Calculations on the neutral B_Al defect (site 2 of 2) in AlBN2 (P3m1, No. 156) (-2% biaxial strain in the (0001) plane of the ordered structure, 32-atom supercell) with PBEsol+D3(BJ) yield a calculated largest gap near EF of 3.510 eV and a calculated electronic gap between occupied and empty levels of 3.510 eV.
Calculations on the (100) face of silver lithium sulfide AgLiS (Cmcm, No. 63) (thickness t = 9.0 Å) with PBE yield a surface energy per unit area of 0.38 J/m².
Calculations on Al5GaAs5P (Cm, No. 8) with PBE yield a mean bond length at the As site for 6-fold coordination of 2.655 Å and a mean bond length at the P site for 6-fold coordination of 2.573 Å.
With LDA, we obtain for the Ti-Mn-Os compound Ti2MnOs (Fm-3m, No. 225) an electronic density of states near the Fermi level (within about 0.4 eV) of 0.736 states/eV per atom.
Calculations on BaSrCu4O4 (I-4m2) with SevenNet-0 (machine-learned potential) yield a highest zone-center phonon frequency of the computed cell of 544.8 cm-1 and a ΔE_mix vs. I41/amd SrCu2O2 and I41/amd BaCu2O2 of 9.514 meV per atom.
Calculations on the (010) face of tantalum oxide Ta2O5 (Cmmm, No. 65) (thickness t = 19.5 Å) with PBE0@PBE yield a calculated lowest direct band-gap energy E_dir of 4.444 eV. When bulk Ta2O5 (Amm2) is measured, the band gap is 4.0 eV (powder, diffuse reflectance).
With HSEsol, we obtain for the (11-20) face of sodium gold telluride NaAuTe (P63/mmc, No. 194) (thickness t = 9.4 Å) a VBM depth below vacuum of 5.82 eV.
Calculations on Al3As2Sb(100) (Imm2, No. 44) (thickness t = 8.3 Å) with PBEsol yield a mean distance to the closest neighbouring atom of 2.479 Å, a film thickness measured between the outermost atomic centers of 7.025 Å and a shortest nearest-neighbor distance of 2.433 Å.
With PBEsol, we obtain for CeIr2P2 (P4/nmm) a formation enthalpy of -1.07 eV per atom.
With PBEsol, we obtain for the (100) face of barium nickel sulfide BaNiS2 (P4/nmm, No. 129) (thickness t = 8.7 Å) a mean distance to the closest neighbouring atom of 2.427 Å, a film thickness measured between the outermost atomic centers of 6.667 Å and a shortest nearest-neighbor distance of 2.182 Å.
Calculations on As substituting for Se (site 2 of 3) in Ge2SSe (Pm) (12.5% As) with PBE yield a calculated largest gap near EF of 0.769 eV and a calculated electronic gap between occupied and empty levels of 0.000 eV. Experiment gives undoped Ge2SSe (alloy, Pnma) a band gap of 1.38 eV (polarised absorption and photoreflectance).
With rev-vdW-DF2, we obtain for the (010) surface of orthorhombic MgSiN2 (Pna21) (12.9 Å film) (remark: doubtful: it includes the strain energy of another functional's geometry) a surface energy per unit area of 2.27 J/m².
With PBE+D3(BJ)+U, we obtain for Sn substituting for Zn in MgZnO2 (P-4m2) (1 in 8) (remark: doubtful) a calculated largest gap near EF of 1.411 eV. When Mg0.5Zn0.5O (alloy) is measured, the band gap is 4.5 eV (film, metastable solid solution).
With rev-vdW-DF2, we obtain for the neutral Ti_Au defect in beta-AuTi3 (Pm-3n, No. 223) (in the titanium-rich limit, using a cell of 32 atoms) (remark: doubtful: it includes the strain energy of another functional's geometry) a ΔEf of 0.59 eV.
Calculations on B12P6As3BiSb2 (Pm, No. 6) with PET-OMAD-S (machine-learned potential) yield a volume per atom of 13.6 Å^3/atom.
Calculations on the (11-20) face of Ag-Zn compound AgZn3 (P-6m2, No. 187) (thickness t = 5.7 Å) with PBE yield a WF of 4.26 eV.